DFT results

Within PBEsol, a (110)-oriented surface of Nb5Te4 [No. 87] (film thickness 21.8 Å) is found to have a surface energy γ of 0.5 J/m^2.
Within HSE06, a (11-20)-oriented surface of SrAlSiH [No. 156] (film thickness 8.4 Å) is found to have an EA of 3.2 eV.
A neutral Hf vacancy defect (Vac_Hf) in Hf4NbN5 [No. 87] (30-atom supercell) was studied in r2SCAN+SOC, where its N(E) within ~0.4 eV of EF equals 0.256 states/eV per atom.
Within r2SCAN, Ga substituting for Al (site 1 of 3) in Y2Au3Al4Sn [C222] (1 in 12) is found to have a N(E) within ~0.4 eV of EF of 0.288 states/eV per atom.
Within PBEsol, a (110)-oriented surface of Sc4FeAl3 [No. 123] (film thickness 6.8 Å) is found to have a calculated band gap of 0.0 eV.
Within HSE06, a (010) film of NiYb (about 10 Å thick, with Pt for the outermost Ni) (remark: 4f moments left out) is found to have a net magnetization of 0.0 μB per atom.
RhNi4Al5 [No. 123] was studied in PBEsol, where its V/N equals 12 A^3/atom.
Ir at the Cu position (Ir_Cu) in hexagonal delafossite ScCuO2 (substituted fraction x = 1/8) was studied in HSE06 (remark: doubtful), where its calculated largest energy gap near the Fermi level equals 1.530 eV. In experiments on undoped ScCuO2 (phase not stated), the optical gap is 3.3 eV.
Pd4Au4Bi [No. 139] was studied in HSE06, where its N(E) within ~0.2 eV of EF equals 0.281 states/eV per atom.
Within LDA, Y at the Zr position (Y_Zr) (site 1 of 2) in HfZr3O8 [No. 115] (16.7% Y doping) (remark: doubtful: the moment doesn't fit the electron count, so bands are partly filled on this k-mesh) is found to have a M_tot per cell of 0.850 Bohr magnetons and a largest single-site spin moment (m_max) of 0.059 Bohr magnetons.
Within r2SCAN, V2MoB6 [No. 191] is found to have a N(E) within ~0.4 eV of EF of 0.399 states/eV per atom.
A (100)-oriented surface of InAlS2 [No. 5] (film thickness 20.0 Å) was studied in PBEsol, where its calculated Eg^dir equals 1.190 eV.
Within PBEsol, a (100)-oriented surface of Sr6InAl [No. 139] (film thickness 14.3 Å) (remark: doubtful) is found to have a N(E) within ~0.2 eV of EF of 0.890 states/eV per atom.
A neutral K interstitial in CsKSiH6 [F-43m] (72-atom cell, from the pure elements) was studied in MS1 (remark: doubtful: it includes the strain energy of another functional's geometry), where its defect formation enthalpy ΔHf equals 1.2 eV.
MgZn5O6 [No. 12] was studied in MACE-MPA-0 (machine-learned potential), where its V/N equals 10 A^3/atom.
Sb at the As position (Sb_As) (next to 4 In) in In5Ga2P5As2 [No. 44] (substituted fraction x = 1/4) was studied in r2SCAN-L, where its calculated largest energy gap near the Fermi level equals 0.427 eV and its calculated energy of the lowest unoccupied state relative to the highest occupied state equals 0.427 eV.
CaLa2CSn [No. 10] was studied in r2SCAN, where its N(E) within ~0.4 eV of EF equals 0.282 states/eV per atom.
Within HSE06, tetragonal InTe [I4/mcm] (remark: doubtful) is found to have a calculated largest energy gap near the Fermi level of 0.311 eV and a calculated energy of the lowest unoccupied state relative to the highest occupied state of 0.311 eV. As measured, it has a band gap of 0.22 eV (polycrystal, optical absorption).
Within r2SCAN, Zn at the Ni position (Zn_Ni) in ScNi2Al [No. 225] (substituted fraction x = 1/16) is found to have a substitution energy of 0.5 eV.
Pt8Sn [I4/mmm] was studied in r2SCAN-L, where its N(E) within ~0.2 eV of EF equals 0.991 states/eV per atom.
Within r2SCAN, Ba2CaIn2Sb4 [No. 12] (remark: doubtful) is found to have a N(E) within ~0.4 eV of EF of 0.229 states/eV per atom.
Within HSE03+SOC, VPt12Pd3 [No. 123] is found to have a N(E) within ~0.4 eV of EF of 1.008 states/eV per atom.
Cr at the Si position (Cr_Si) in zircon-type ZrSiO4 (substituted fraction x = 1/8) was studied in r2SCAN (remark: doubtful), where its substitution energy equals 3.6 eV.
A (11-20)-oriented surface of BaCu2Si [No. 194] (film thickness 10.3 Å) was studied in r2SCAN (remark: doubtful), where its N(E) within ~0.2 eV of EF equals 0.295 states/eV per atom.
Within WC, a (101)-oriented surface of NaAlPo2 [No. 140] (film thickness 10.7 Å) (remark: doubtful: it includes the strain energy of another functional's geometry) is found to have a surface energy γ of 0.4 J/m^2.
A (110)-oriented surface of Mg3ZrPt2 [No. 26] (film thickness 11.2 Å) was studied in r2SCAN, where its N(E) within ~0.2 eV of EF equals 0.558 states/eV per atom.
Within rev-vdW-DF2, BaSrCu3O5 [No. 38] is found to have a N(E) within ~0.4 eV of EF of 0.289 states/eV per atom.
Mg at the In position (Mg_In) (3-fold site) in Ba2AgIn2 [No. 12] (substituted fraction x = 1/12) was studied in HSE06, where its N(E) within ~0.4 eV of EF equals 0.472 states/eV per atom.
Within EAM (force field), MgTi2Pt2 [No. 127] (remark: doubtful: it relaxed to a cell whose proportions differ from the given one's by over 8%; without LO-TO splitting) is found to have a highest phonon wavenumber at q = 0 (without LO–TO splitting) of 257 cm^-1.
Cu at the Ni position (Cu_Ni) in ScNi2B [No. 153] (substituted fraction x = 1/18) was studied in r2SCAN, where its substitution energy equals 0.8 eV.
A neutral Cu vacancy defect (Vac_Cu) in AgCu2 [No. 227] (24-atom supercell) was studied in SCAN, where its N(E) within ~0.4 eV of EF equals 0.299 states/eV per atom.
Within HSE06, a neutral Co vacancy (next to 2 Al, 8 Co and 2 Ni) in Co5Ni2Al5 [C2] (36-atom cell) (remark: doubtful: the cells may be in different spin or electronic states, so their differences needn't come from the stated change) is found to have a N(E) within ~0.4 eV of EF of 0.237 states/eV per atom, a spin polarization near the Fermi level of -25.32 %, a M_tot per cell of 25.33 Bohr magnetons and a largest single-site spin moment (m_max) of 1.983 Bohr magnetons.